Calculated properties

gamma′-trinickel aluminide (Pm-3m); HSE06+D3; θ_D 546 K; vs lab value: Debye temperature 462 K (from elastic constants, from measured elastic moduli)
Er3Al5O12 garnet; r2SCAN0; θ_D 656 K; vs lab value: Debye temperature 630 K
zinc-blende boron monophosphide; PBE0; θ_D 1105 K; vs lab value: Debye temperature 985 K
rhombohedral LiCa3OsO6 (R-3c); HSEsol; θ_D 510 K
full-Heusler Ni2ZrSn; HSE06+D3; θ_D 380 K; vs lab value: Debye temperature 318 K (calorimetric, low-temperature specific heat)
monoclinic tetraboron carbide (Cm); B3LYP; θ_D 1571 K; vs lab value: B4C (R-3m): Debye temperature 1480 K (polycrystal, from elastic constants, ultrasonic pulse-echo overlap)
A15 triniobium aluminide; r2SCAN meta-GGA; θ_D 261 K; vs lab value: Debye temperature 290 K
common salt; HSEsol; θ_D 318 K; vs lab value: Debye temperature 281 K (rock salt)
Nb2CAs MAX phase; HSE06+D3; θ_D 603 K; vs lab value: Debye temperature 520 K (211 MAX phase, calorimetric)
Ti3SiC2 (P63/mmc); HSEsol; θ_D 865 K; vs lab value: Debye temperature 663 K (312 MAX phase, calorimetric)
cadmium tin diphosphide chalcopyrite; B3LYP; θ_D 294 K; vs lab value: Debye temperature 264 K (chalcopyrite)
CsCl-type TlBr (Pm-3m); B3LYP; θ_D 89.3 K; vs lab value: Debye temperature 115 K